Simulation summary

DFT-LDA predicts that Ni3Pt (Cmmm) has a magnetic moment of 0.49 μB per atom. As measured, Ni0.75Pt0.25 (alloy) has a saturation moment per atom of 0.44 μB.
DFT (PBEsol) predicts that TiTa2C2 (R-3m) has a DOS at the Fermi level of 0.229 states/eV per atom.
SevenNet-l3i5 (machine-learned potential) gives Ba2Bi2O5 (P21/c) an E_form of -1.91 eV/atom.
DFT (PBEsol) predicts that a freestanding sheet of indium monosulfide (InS) has an E_vac − E_CBM of 4.49 eV.
DFT (PBE) predicts that NbNO (I4_1md) (external pressure of 8 GPa) has a directionally averaged hole effective mass (harmonic mean) of 0.473 m₀.
PW91 gives rhombohedral barium titanium oxide (external pressure of 4 GPa) an enthalpy with the Pm-3m phase taken as zero of -6.22 meV/atom.
r2SCAN meta-GGA predicts that H2Mg2SiO5 (Imm2) has a directionally averaged hole effective mass (harmonic mean) of 6.689 m₀.
DFT-LDA gives B2 YRh (Pm-3m) (-0.75% uniaxial strain along [001]) a min. optical phonon freq. at Γ (imag. as negative) of 149.2 1/cm.
HSE06@PBE predicts that Zn2MgO3 (P3m1) has a calculated energy gap of 3.00 eV. In experiments on Zn2MgO3 (alloy, P63mc), the band gap is 3.99 eV (film, optical transmission).
MACE-MPA-0 (machine-learned potential) predicts that Mn4PbSeTe4 (R3m) (remark: without LO-TO splitting) has a highest-frequency Γ mode without LO–TO splitting of 187 1/cm.
DFT (PBEsol) gives tantalum(V) oxide (Ta2O5) (Cmmm) (external pressure of 5 GPa) (remark: without LO-TO splitting) a highest-frequency Γ mode without LO–TO splitting of 891 1/cm.
DFT (PBE) gives ScInN2 (P4/mmm) a unit cell dimension a of 3.255 Å, a unit-cell parameter c of 4.660 Å, a calculated density of 6.317 g/cm3 and an average nearest-neighbor distance ⟨dNN⟩ of 2.302 Å.
r2SCAN+rVV10 predicts that HgAsSe2 (R-3m) has a density of electronic states g(E) within roughly 0.2 eV on either side of the Fermi level of 0.439 states/eV per atom and an average Fermi velocity of 7.662 10⁵ m/s.
GLLB-SC predicts that In2AlScN4 (P2/m) has a calculated energy gap of 1.90 eV.
DFT (PBEsol) predicts that TiCoZn2 (Fm-3m) has an average volume per atom of 12.7 Å³ per atom.
revPBE gives NiCo2VSi2 (Pmc2_1) ((001) in-plane biaxial strain of +2.4%) a magnetic moment of 0.34 μB per atom.